When 12442-type KCa2Fe4As4F2 is calculated with DFT (r2SCAN), the V/N is 18.4 A^3/atom. We ran DFT (r2SCAN) on Sr3NF3 (space group Pm-3m) and found that its V/N is 19.4 A^3/atom. We ran DFT (r2SCAN) on ZrCoIrSn intermetallic (space group F-43m) and found that its V/N is 16.7 A^3/atom. We ran DFT (r2SCAN) on KBaPuO4 (space group I4mm) and found that its V/N is 18.0 A^3/atom. We ran r²SCAN+U on MnTi3O8 (space group P63mc) and found that its V/N is 11.0 A^3/atom. When SrY3(BO3)4 (space group R32) is calculated with DFT (r2SCAN), the V/N is 12.9 A^3/atom. We ran DFT (r2SCAN) on Ni2AuIn (space group Fm-3m) and found that its V/N is 14.3 A^3/atom. When SrRhAl6 (space group P4/mmm) is calculated with DFT (r2SCAN), the V/N is 19.7 A^3/atom. When K2PaNp2S6 (potassium protactinium neptunium sulfide) (space group C2/m) is calculated with r²SCAN+rVV10, the V/N is 29.2 A^3/atom. We ran DFT (r2SCAN) on Ca2Zn4GaGe3 (calcium zinc gallium germanide) (space group P-4m2) and found that its V/N is 18.9 A^3/atom. We ran r²SCAN+rVV10 on GaBi intermetallic (space group C2/m) and found that its V/N is 26.4 A^3/atom. We ran r²SCAN+U+rVV10 on CsRb2CrCl6 (cesium rubidium chromium chloride) (space group P2_1/c) and found that its V/N is 31.3 A^3/atom. We ran r²SCAN+rVV10 on C17H15NO2 (space group P-1) and found that its V/N is 9.1 A^3/atom. When CrMnNiGa (space group F-43m) is calculated with DFT (r2SCAN), the V/N is 12.8 A^3/atom. When Ba4Pd intermetallic (space group I4/mmm) is calculated with r²SCAN+rVV10, the V/N is 53.1 A^3/atom. We ran DFT (r2SCAN) on Mg5MnSe6 (magnesium manganese selenide) (space group C2/m) and found that its V/N is 20.4 A^3/atom. When Pt4CuAu (space group P4/mmm) is calculated with DFT (r2SCAN), the V/N is 15.0 A^3/atom. We ran DFT (r2SCAN) on alpha-C2SH (Ca2SiO3(OH)2) and found that its V/N is 11.5 A^3/atom. When it is measured, the volume is 11.61 Å³/atom (diffraction). When NbFe2Pt8 intermetallic (space group C2/m) is calculated with DFT (r2SCAN), the V/N is 15.0 A^3/atom. We ran DFT (r2SCAN) on Co5Si (cobalt silicide) (space group P4/mmm) and found that its V/N is 10.7 A^3/atom. We ran r²SCAN+rVV10 on Ni2Te3 (nickel telluride) (space group R-3m) and found that its V/N is 21.4 A^3/atom. We ran DFT (r2SCAN) on Ta4WC5 (tantalum tungsten carbide) (space group R-3m) and found that its V/N is 10.9 A^3/atom. We ran r²SCAN+rVV10 on Cs6TeI2Br2 (space group C2/m) and found that its V/N is 58.6 A^3/atom. When PuFeZn2H8 (plutonium iron zinc hydride) (space group P-3m1) is calculated with DFT (r2SCAN), the V/N is 8.2 A^3/atom. We ran DFT (r2SCAN) on BiMgO(PO4) (space group P21/c) and found that its V/N is 12.7 A^3/atom. We ran r²SCAN+U+rVV10 on Cs3PbMn2Cl9 (cesium lead manganese chloride) (space group P-3m1) and found that its V/N is 29.1 A^3/atom. When Mg3Cu4Al2 intermetallic (space group C2/m) is calculated with DFT (r2SCAN), the V/N is 16.1 A^3/atom. We ran DFT (r2SCAN) on Cr4GeSe8 (space group R-3m) and found that its V/N is 22.0 A^3/atom. When La2AuAl6Si4 (lanthanum gold aluminum silicide) (space group R-3m) is calculated with DFT (r2SCAN), the V/N is 20.9 A^3/atom. When Fr4PoS (space group P4/mmm) is calculated with r²SCAN+rVV10, the V/N is 54.8 A^3/atom. When AgCrF7 (silver chromium fluoride) (space group Pnma) is calculated with DFT (r2SCAN), the V/N is 14.6 A^3/atom. We ran DFT (r2SCAN) on LaIrSn5 intermetallic (space group P4/mmm) and found that its V/N is 24.9 A^3/atom.